First-principles data

1. orthorhombic NiGe (Pnma), -3% uniaxial strain along [010]: PBEsol phonon-limited resistivity at 300 K 11 μΩ cm; vs lab value: NiGe (Pnma): resistivity = 14.6 μΩ cm (film, 73 nm, 295 K)
2. LaAgCuZn3 (P-6m2): LAK (remark: doubtful: it includes the strain energy of another functional's geometry) formation energy -0.2 eV/atom
3. CaSb2HfO6 (R3), lattice fixed to that of CaSb2TiO6: HSE06+BSE binding energy of the lowest direct exciton 0.402 eV, energy of the lowest bright exciton 3.731 eV, refractive index at 589 nm with excitons 2.426
4. CuCNTe (R3m): r²SCAN (remark: doubtful: two programs disagree under PBEsol) mean linear thermal expansion coefficient at 300 K 10.73 10⁻⁶/K, thermal expansion coefficient along the c axis at 300 K -9.467 10⁻⁶/K
5. ZnFeSb (P4/nmm): PBEsol shear modulus (Hill average) 64.31 GPa, Young's modulus (Hill average) 163.4 GPa, elastic constant C11 210.4 GPa, elastic constant C12 56.66 GPa, elastic constant C13 77.11 GPa, elastic constant C33 230.4 GPa
6. Li2GeN2 (I4/mmm): PBEsol computed band gap 1.1 eV
7. Zr4PdPt (P4/mmm): PET-OMat-S (machine-learned potential) shear modulus (Hill average) 44.78 GPa, Young's modulus (Hill average) 120.1 GPa, elastic constant C11 194.6 GPa, elastic constant C12 108.3 GPa, elastic constant C13 100.7 GPa, elastic constant C33 141.4 GPa
8. LaTe2 (Pmmn): MACE-MPA-0 (machine-learned potential) volume 32 Å³/atom; vs lab value: LaTe2 (P4/nmm): volume = 31.74 Å³/atom (diffraction)
9. Ag2InAlTe2Se2 (P1): r2SCAN50 volume 29 Å³/atom
10. Cd2Pb2PSb3 (C2): PET-OMat-S (machine-learned potential) formation energy 0.1 eV/atom
11. In2GaAlP4 (P3m1), at p = 2 GPa: HSE06 (remark: without LO-TO splitting) highest zone-center phonon frequency 455 cm-1
12. HfNb2 (Cmcm): r²SCAN density 10.42 g/cm³, mean distance to the nearest neighbour 2.740 Å, lattice constant a 3.398 Å, lattice constant b 13.75 Å, lattice constant c 4.973 Å, mean distance from the Hf site to its 14 nearest neighbours 3.149 Å
13. Sn2S2SeTe (P3m1), ε_[1-100] = +1%, uniaxial: r2SCAN+D3(BJ) volume 26 Å³/atom
14. CsNa2RhCl6 (R-3), at p = 6 GPa: PBEsol (remark: without LO-TO splitting) highest zone-center phonon frequency 354 cm-1
15. Pb5S3Se2 (R-3m), -4.5% [0001] uniaxial strain, lateral dimensions fixed: r²SCAN (remark: without LO-TO splitting) highest zone-center phonon frequency 239 cm-1
16. InAl3N4 (P3m1), ε_[0001] = +3%, uniaxial: r²SCAN lattice constant a 3.184 Å, lattice constant c 10.78 Å, density 4.419 g/cm³, mean distance to the nearest neighbour 1.933 Å, shortest distance from N to its first shell of neighbours 1.891 Å, longest distance from N to its first shell of neighbours 2.083 Å